First-principles data

With r2SCAN meta-GGA, we obtain for the Fe-Co-Al compound FeCo6Al5 (P4/mmm, #123) a density of 6.62 g/cm³, an energy above competing phases of 14 meV/atom, a cohesive energy of 4.72 eV/atom and a states at Fermi level of 0.25 per eV per atom.
In experiments on Ca3Ti2O7 (Cmc21), the band gap is 3.94 eV (single crystal, 300 K, optical absorption). Calculations on calcium titanium oxide (Ca3Ti2O7) (Cmc21, #36) with HSE06 hybrid DFT yield a calculated least direct gap of 4.10 eV.
Calculations on the K-Pd-Hg compound KPd3Hg2 (P6/mmm, #191) with r2SCAN meta-GGA yield a bulk modulus of 79 GPa.
In the lab, YTaO4 (C2/c) shows a band gap of 5.0 eV (transmittance). With HSE06 hybrid DFT, we obtain for M-YTaO4 (C2/c, #15) a calculated least direct gap of 5.92 eV.
Calculations on silver magnesium mercury oxide (Ag16Mg7HgO32) (I-4, #82) (spin-unpolarized) with r2SCAN meta-GGA yield a formation energy of -0.78 eV/atom.
With the study of a defect (r²SCAN, against HSE06's band edges), we obtain for S in an interstitial position (S_i) in beryllium tin phosphide (BeSnP2) (I-42d, #122) a defect's formation energy in mid-gap, under the growth that favours it of 3.51 eV and an interstitial's formation energy in mid-gap, from its element of 2.06 eV.
Calculations on zirconium silicide (Zr2Si3) (Fmmm, #69) with r2SCAN meta-GGA yield a bulk modulus of 130 GPa.
Calculations on a (1 1 0)-oriented surface of zirconium gallium silicide (Zr2GaSi) (Amm2, #38) with r2SCAN meta-GGA yield a surface energy of 1.75 J/m2.